DFT results

Crystal & Symmetry & Case & Theory & Remark & Result & lab value \\
\hline
In$_{4}$Al$_{3}$P$_{4}$Bi$_{3}$ & R3m & - & r2SCAN & - & theoretical band-gap energy 0.00 eV & - \\
Cu$_{2}$Co$_{2}$TeO$_{6}$ & C2/m & - & PBEsol & - & electronic density of states near the Fermi level (within about 0.4 eV) 0.586 states/eV per atom; spin polarisation of the electronic states near the Fermi level -56.80 %; max. atomic spin moment m$_{s}$ 2.528 Bohr magnetons & - \\
Pt$_{7}$Pb & Fm$\bar{3}$m & - & r2SCAN & - & unit-cell parameter a 8.040 Å; calculated density 20.10 g cm⁻³; ⟨d$_{NN}$⟩ 2.843 Å; distance from platinum to the closest atom in its first coordination shell 2.843 Å; longest Pt bond length in the first coordination shell 2.843 Å & - \\
Zn$_{2}$In$_{2}$As$_{2}$SeS & Pm & +1.12% shear, axes [100] and [010] & PBE0 & - & theoretical min. direct gap 1.531 eV; median photon energy hν for optical transitions 5.841 eV & - \\
C$_{16}$H$_{22}$Se$_{8}$ & P$\bar{1}$ & - & rVV10 & - & E$_{form}$ 0.05 eV per atom & - \\
MnRh3O8 & R-3m & - & LDA (VWN) & - & electronic density of states near the Fermi level (within about 0.4 eV) 0.735 states/eV per atom; spin polarisation of the electronic states near the Fermi level 8.40 %; max. atomic spin moment m$_{s}$ 2.511 Bohr magnetons & - \\
CaZrPb$_{2}$O$_{6}$ & F$\bar{4}$3m & - & LDA & - & electron effective mass m* 0.35 m_0 & - \\
AgMnInTe3 & Cm & spins parallel & PBEsol & - & theoretical band-gap energy 0.00 eV & - \\
HgZnSe$_{2}$ & P$\bar{4}$m2 & Pm ordered phase, 67% dissimilar pairs & PBEsol & - & total energy with respect to the R3m-ordered phase -14.67 meV per atom & - \\
FeAuBi$_{4}$ & P2/m & - & BEEF-vdW & - & electronic density of states near the Fermi level (within about 0.2 eV) 0.652 states/eV per atom; spin polarisation of the electronic states near the Fermi level -22.66 %; max. atomic spin moment m$_{s}$ 2.053 Bohr magnetons & - \\
C7H11NO4 & P21 & - & PET-OMAD-S+D3(BJ) (machine-learned potential) & without LO-TO splitting & highest phonon wavenumber at q = 0 (without LO–TO splitting) 3362 cm⁻¹ & - \\
α-KrF$_{2}$ & I4/mmm & pressure: 0.5 GPa & r2SCAN+D3(BJ) & - & theoretical min. direct gap 3.497 eV & - \\
PtAgF$_{4}$ & C2/m & - & SevenNet-0 (machine-learned potential) & - & mean atomic volume 16.7 Å³ per atom & - \\
Hf3FeIr2 & P4/mmm & - & PET-OMat-S (machine-learned potential) & - & mean atomic volume 17.0 Å³ per atom & - \\
InSH & Pm & - & evGW@r2SCAN & - & theoretical min. direct gap 3.447 eV & - \\
Cr$_{7}$Ge & Pm$\bar{3}$ & -2% equibiaxial strain in (111) & PET-OMat-S (machine-learned potential) & - & mean atomic volume 11.6 Å³ per atom & - \\
AlGa5N5As & P3m1 & at 12 GPa & LDA & - & electronic density of states near the Fermi level (within about 0.4 eV) 0.125 states/eV per atom & - \\
NiAg2Mn2O6 & R3 & - & PBEsol & - & magnetic moment per atom 0.18 Bohr magnetons per atom & - \\
HfFeAs & P-62m & - & PBEsol+DMFT & not the ground state & theoretical band-gap energy 0.00 eV & - \\
TiPt3S8 & C2/m & - & rVV10 & - & electron effective mass m* 0.66 m_0 & - \\
CoP$_{2}$O$_{6}$ & P$\bar{3}$1m & - & PBEsol & not the ground state & mean atomic volume 8.6 Å³ per atom & CoP2O6 (C2/c): volume 11.84 Å³/atom (diffraction) \\
YNbIr2Sb2 & Pmn21 & - & r2SCAN0 & - & theoretical band-gap energy 2.13 eV & - \\
PtAg3 & Pm-3m & - & PBEsol & - & E$_{form}$ 0.01 eV per atom & - \\
Ag$_{3}$Pd$_{5}$ & Imm2 & - & EAM (force field) & - & mean atomic volume 15.5 Å³ per atom & - \\